Computed values

compound	symmetry	system	method	remark	result	experiment
Ba$_{2}$ZnCd	Imm2, no. 44	-	LDA	doubtful: it relaxed to a cell whose proportions differ from the given one's by over 8%	density of states within about 0.2 eV of the Fermi level 0.779 states/eV per atom; mean Fermi velocity 4.044 10⁵ m/s	-
C$_{12}$H$_{36}$Cl$_{12}$O$_{6}$S$_{6}$Tc$_{3}$	P$\bar{1}$, no. 2	at 3 GPa	r2SCAN	doubtful	electron effective mass 4.68 electron masses	-
NpPd$_{2}$Si$_{2}$	I4/mmm, no. 139	-	MACE-MPA-0 (machine-learned potential)	not the ground state	formation energy -0.61 eV per atom	-
NbPtS$_{2}$Se$_{2}$	Pm, no. 6	at 3 GPa	OFR2	-	density of states within about 0.2 eV of the Fermi level 0.484 states/eV per atom	-
Pb$_{2}$Si$_{2}$CGe$_{3}$	Cmm2, no. 35	-	HSE12	-	density of states within about 0.2 eV of the Fermi level 0.270 states/eV per atom	-
UPTe	I4/mmm, no. 139	-	LDA (VWN)	-	magnetic moment 0.48 μB per atom	saturation moment per atom = 0.4567 μB (5 K, spontaneous moment from easy-axis magnetisation)
SnReS$_{4}$	P3m1, no. 156	-	r2SCAN+rVV10	-	density of states within about 0.2 eV of the Fermi level 0.283 states/eV per atom; shear modulus (Hill average) 23.41 GPa; Young's modulus (Hill average) 60.59 GPa; Poisson's ratio (Hill average) 0.294	-
C$_{8}$H$_{6}$CrS$_{4}$	P$\bar{1}$, no. 2	-	GW (G0W0 from r2SCAN)	-	calculated smallest direct gap 3.253 eV	-
Pb$_{6}$STe$_{5}$	C2/m, no. 12	+1% biaxial strain in the (010) plane	r2SCAN	-	volume 33.8 Å³ per atom	-
Na2SnCl4	Cmmm	-	LDA (VWN)	-	calculated band gap 2.76 eV	-
ordered RbTe0.5Se0.5S2	P1, triclinic	-2.4% axial strain in the [001] direction	PBEsol	doubtful	hole mass (harmonic mean over directions) 1.200 m_e	-
Sr$_{2}$PdLiAs$_{2}$	Pmmn, no. 59	-	SCAN+rVV10	doubtful: it includes the strain energy of another functional's geometry	energy relative to the Amm2 order 17.34 meV/atom	-
PbH$_{3}$Br	Cmc2$_{1}$, no. 36	at 7.5 GPa	HSE06+BSE	-	refractive index at 589 nm with excitons 2.575	-
PtNb$_{2}$Se$_{6}$	C2/m, no. 12	-	LDA	doubtful: it includes the strain energy of another functional's geometry	formation energy -0.70 eV per atom	-
AgPtB	P-3m1	-3% uniaxial strain along [11-20]	PET-OMAD-S (machine-learned potential)	-	energy relative to the unstrained cell 2.542 meV/atom; uniaxial stress, positive in tension -2.486 GPa	-
Nb$_{3}$W$_{3}$Mo$_{2}$	Cmm2, no. 35	+3% uniaxial strain along [100]	r2SCAN	-	lattice constant a 3.295 Å; lattice constant b 4.499 Å; lattice constant c 18.06 Å; density 12.68 g/cm³; mean distance to the nearest neighbour 2.762 Å; shortest distance from Nb to its first shell of neighbours 2.788 Å	-
GdIn$_{2}$	P6/mmm, no. 191	-	PBEsol	-	density of states within about 0.2 eV of the Fermi level 0.668 states/eV per atom; mean Fermi velocity 4.118 10⁵ m/s; spin polarisation near the Fermi level -43.84 %; largest spin moment on one atom 6.830 μB	-
Ni$_{7}$Ga	I4/mmm, no. 139	-	r2SCAN	doubtful	lowest optical phonon at the zone centre (negative if imaginary) 147.9 cm⁻¹	-
MnFe2Ni	P4/mmm	-0.8% biaxial strain in the (001) plane	vdW-DF-cx	doubtful	density of states within about 0.2 eV of the Fermi level 1.116 states/eV per atom; mean Fermi velocity 3.051 10⁵ m/s; spin polarisation near the Fermi level 5.36 %; largest spin moment on one atom 1.735 μB	-
Ni$_{3}$Tl$_{2}$SeS	R3m, no. 160	on the lattice of Pd3Tl2SeS	BEEF-vdW	-	density of states within about 0.2 eV of the Fermi level 1.198 states/eV per atom	-
Hf$_{4}$MoGa	P4/mcc, no. 124	-	MACE-MPA-0 (machine-learned potential)	-	formation energy -0.17 eV per atom	-
Hf2TiO	Cc	-	HSE06	-	volume 16.0 Å³ per atom	-
TiPt$_{2}$Se$_{6}$	C2/m, no. 12	on the lattice of SnPt2Se6	LDA	doubtful: the gap is so narrow that the bands may be crossed or inverted	calculated band gap 0.03 eV	-
Li2Ga2SiS6	Cc	-	PBEsol	-	volume 20.2 Å³ per atom	-
LuMn2Sn2	I4/mmm	on the lattice of LuMn2Ge2	r2SCAN	-	magnetic moment 1.22 μB per atom	-
In$_{4}$BP$_{5}$	R3m, no. 160	on the lattice of Ga4BP5	HSE12	doubtful	calculated band gap 0.65 eV	-
CuCo$_{4}$	I4/m, no. 87	-	PBEsol	-	formation energy 0.09 eV per atom	-
Mn$_{2}$FeAl$_{3}$	P4/mmm, no. 123	+2% biaxial strain in the (001) plane	LDA	-	magnetic moment 0.00 μB per atom	-
RuTaO$_{4}$	P2/c, no. 13	-	SevenNet-l3i5 (machine-learned potential)	without LO-TO splitting	highest zone-center phonon 739 cm⁻¹	-
NaHg$_{2}$GaS$_{4}$	I$\bar{4}$2m, no. 121	+0.75% biaxial strain in the (001) plane	r2SCAN	-	volume 24.5 Å³ per atom	-
Lu$_{2}$AlNbO$_{7}$	Cm, no. 8	+0.8% biaxial strain in the (001) plane	PBEsol	-	volume 14.2 Å³ per atom	-
P$_{2}$S$_{2}$Te	I4/mmm, no. 139	-	LDA	-	density of states within about 0.2 eV of the Fermi level 0.443 states/eV per atom	-